First-principles data

- orthorhombic Cu2 O3 Sr1 [Cmmm]: r²SCAN+rVV10 formation energy -1.58 eV/atom
- MgVO3 [Cmcm]: r2SCAN meta-GGA formation energy -2.81 eV/atom
- monoclinic F7 Li1 Mo2 [C2/m]: r²SCAN+U formation energy -2.81 eV/atom
- trigonal Br2 Co1 Pt1 S2 [P-3m1]: r²SCAN+rVV10 formation energy -0.52 eV/atom
- Ni3Pt5O12 [Immm]: r²SCAN+U formation energy -0.86 eV/atom
- rhombohedral Cs2 F6 Na1 Ti1 [R-3m]: DFT (PBE) formation energy -3.05 eV/atom
- tetragonal As2 Fe1 Ga1 [I-42d]: r2SCAN meta-GGA formation energy -0.11 eV/atom
- tetragonal H5 Ni2 Pt1 [I-4m2]: r2SCAN meta-GGA formation energy 0.14 eV/atom
- LiBH4 [P21]: r2SCAN meta-GGA formation energy -0.35 eV/atom [experiment: LiBH4 (Pnma): formation enthalpy = -190.8 kJ/mol (298 K)]
- orthorhombic Co1 Mn1 O2 [Pna2_1]: r²SCAN+U formation energy -1.60 eV/atom
- low quartz (silica): DFT-LDA formation energy -3.12 eV/atom [experiment: formation enthalpy = -910.6 kJ/mol (298.15 K, CODATA key value)]
- tetragonal As1 Mn2 Te1 Tl1 [P4/mmm]: r²SCAN+rVV10 formation energy -0.40 eV/atom
- orthorhombic Ag1 K1 O2 [Cmcm]: HSE06 hybrid DFT formation energy -0.56 eV/atom
- TbCuAl [Imma]: r2SCAN meta-GGA formation energy -0.42 eV/atom
- PtTh2Cl2 [R-3m]: r²SCAN+rVV10 formation energy -1.73 eV/atom
- hexagonal Cu1 Eu1 Si1 [P6_3/mmc]: r2SCAN meta-GGA formation energy -0.49 eV/atom
- tetragonal Li4 Nd1 Pt2 [P4_2/mnm]: DFT (PBEsol) formation energy -0.52 eV/atom
- rhombohedral Mg1 O7 Re1 V1 [R3]: r²SCAN+U formation energy -2.25 eV/atom
- rhombohedral Ni2 O6 Sb1 Sc1 [R3]: r2SCAN meta-GGA formation energy -2.00 eV/atom
- monoclinic Bi1 O4 Rb3 [P2/c]: r2SCAN meta-GGA formation energy -1.35 eV/atom
- CeFeGe3 [I4mm]: r2SCAN meta-GGA formation energy -0.42 eV/atom
- Cs5TaS4Cl2 [Pmmn]: HSE06 hybrid DFT formation energy -1.60 eV/atom
- triclinic Cs3 F5 O5 V2 [P-1]: r2SCAN meta-GGA formation energy -2.65 eV/atom
- AgTiF5 [C2]: r2SCAN meta-GGA formation energy -2.94 eV/atom
- tetragonal Cr4 Fe1 Ga1 Si2 [I4/mcm]: r2SCAN meta-GGA formation energy -0.16 eV/atom
- trigonal Ca2 Pb3 Sr1 Zn3 [P3m1]: r2SCAN meta-GGA formation energy -0.46 eV/atom
- triclinic Mo1 Nb1 O6 Sr2 [P-1]: r2SCAN meta-GGA formation energy -2.92 eV/atom
- orthorhombic N3 Pa2 Ti1 [Immm]: r2SCAN meta-GGA formation energy -1.68 eV/atom
- Lu3Bi2Zr3O8 [P4/mmm]: r2SCAN meta-GGA formation energy -3.09 eV/atom
- YNiSi2 [Cmcm]: r2SCAN meta-GGA formation energy -0.87 eV/atom
- ZnCrVO5 [C2/c]: r²SCAN+U formation energy -2.17 eV/atom
- monoclinic ordered Mg0.8Zn0.2O [C2/m]: r2SCAN meta-GGA formation energy -2.69 eV/atom